tetragonal Al<sub>5</sub>N<sub>2</sub>As<sub>3</sub> [I-4m2, tetragonal] by optB88-vdW => volume 17.2 Å³/atom
tetragonal Al<sub>2</sub>Mn [P4/mmm, tetragonal], on the lattice of MnGa2 by v2-sregTM => density of states within about 0.2 eV of the Fermi level 0.458 states/eV per atom, mean Fermi velocity 4.612 10⁵ m/s, spin polarisation near the Fermi level -18.35 %, largest spin moment on one atom 1.762 μB
rhombohedral AuCs<sub>2</sub>I [R-3m, rhombohedral] by SevenNet-0 (machine-learned potential) (remark: without LO-TO splitting) => top optical phonon 52 cm-1
monoclinic Al<sub>4</sub>N<sub>2</sub>PSb [Cm, monoclinic] by SevenNet-l3i5 (machine-learned potential) => shear modulus (Hill average) 24.01 GPa, Young's modulus (Hill average) 66.17 GPa, Poisson's ratio (Hill average) 0.378, longitudinal speed of sound in a polycrystal 5.605 km/s, transverse speed of sound in a polycrystal 2.483 km/s, elastic Debye temperature 335.5 K
Mg2Be2SSe3 [P3m1] by DFT-r2SCAN => density 3.354 g/cm³, mean distance to the nearest neighbour 2.294 Å, lattice constant a 3.859 Å, lattice constant c 12.88 Å, mean distance from the Mg site to its 4 nearest neighbours 2.473 Å
ilmenite-type MgGeO<sub>3</sub>, -1.5% biaxial strain in the (10-10) plane by DFT-HSE06 (remark: without LO-TO splitting) => top optical phonon 745 cm-1; vs lab value: unstrained MgGeO3 (R-3): highest zone-centre phonon 722 cm⁻¹ (powder, Raman and infrared spectroscopy)
rhombohedral RuLaSrBaO<sub>6</sub> [R3, rhombohedral], +1.5% uniaxial strain along [11-20] by SCAN0 (remark: not the ground state) => computed band gap 3.60 eV
tetragonal LiRbO [P4/nmm, tetragonal], on the lattice of KLiO by DFT (LDA) => computed smallest direct gap 3.099 eV
BaZrO3 [I4/mcm] by DFT-PBEsol => lowest optical phonon at the zone centre (negative if imaginary) 23.80 cm⁻¹, mean electronic relative permittivity 4.942, long-wavelength refractive index (mean over directions) 2.223, birefringence (extraordinary less ordinary index) 0.011; vs lab value: BaZrO3 (Pm-3m): electronic permittivity 4
MgS [P3m1] by DFT-HSE06 => computed smallest direct gap 4.530 eV
Mg2Cd2SeTe3 [Amm2] by PET-MAD-S 1.6 (machine-learned potential) => volume 32.6 Å³/atom
hexagonal Mn<sub>2</sub>N [P6<sub>3</sub>/mmc, hexagonal], at 4 GPa by DFT-r2SCAN => change in volume -1.131 %
hexagonal Nb<sub>2</sub>BP [P6<sub>3</sub>/mmc, hexagonal] by DFT-PBEsol => density of states within about 0.2 eV of the Fermi level 0.286 states/eV per atom, shear modulus (Hill average) 147.4 GPa, Young's modulus (Hill average) 361.7 GPa, elastic constant C11 355.4 GPa, elastic constant C12 126.5 GPa, elastic constant C13 154.2 GPa
tetragonal Ru<sub>4</sub>GeSi [P4/mmm, tetragonal] by rev-vdW-DF2 => volume 15.2 Å³/atom
cubic SnTi<sub>3</sub> [Pm-3m, cubic], +1.6% biaxial strain in the (001) plane by WC => volume 17.4 Å³/atom
CuGa3As2Se2 [P-4m2], at 3 GPa by DFT-HSE06 => change in volume -3.917 %
antiperovskite InNi<sub>3</sub>C by DFT-PBEsol => bulk modulus 213 GPa
monoclinic LiPt<sub>5</sub> [C2/m, monoclinic] by MACE-MPA-0 (machine-learned potential) (remark: without LO-TO splitting) => top optical phonon 379 cm-1
tetragonal LiCsI<sub>2</sub> [P4/nmm, tetragonal] by GAM => mean electronic relative permittivity 3.028, long-wavelength refractive index (mean over directions) 1.740, birefringence (extraordinary less ordinary index) -0.033
cubic Zn<sub>2</sub>AuTa [Fm-3m, cubic] by HSEsol+SOC => volume 15.2 Å³/atom
rhombohedral RuPdF<sub>6</sub> [R-3, rhombohedral], +0.5% biaxial strain in the (0001) plane by DFT-r2SCAN => largest spin moment on one atom 1.401 μB, energy relative to the unstrained cell 0.108 meV/atom, mean in-plane stress, positive in tension 0.229 GPa
rhombohedral Ga<sub>7</sub>P<sub>2</sub>As<sub>4</sub>Sb [R3m, rhombohedral] by DFT-PBEsol => volume 22.7 Å³/atom
hexagonal SnGaTi<sub>4</sub> [P-6m2, hexagonal], -3% biaxial strain in the (11-20) plane by DFT-r2SCAN => strain normal to the (11-20) plane 2.023 %
Ir5Tl [Cmmm] by DFT-PBEsol => volume 15.2 Å³/atom